Simulation summary

According to Tersoff (force field), 4H-silicon carbide in P6₃mc (input structure in space group P63mc) has a mean atomic volume of 9.8 Å³/atom. Experiment gives SiC (R3m) a volume of 10.33 Å³/atom (diffraction).